Calculated properties

[HSE06 hybrid DFT] CuAlBr4 (space group P-42c): computed minimum direct band gap = 4.00 eV; vs observed: optical gap = 4.39 eV (powder, diffuse reflectance onset)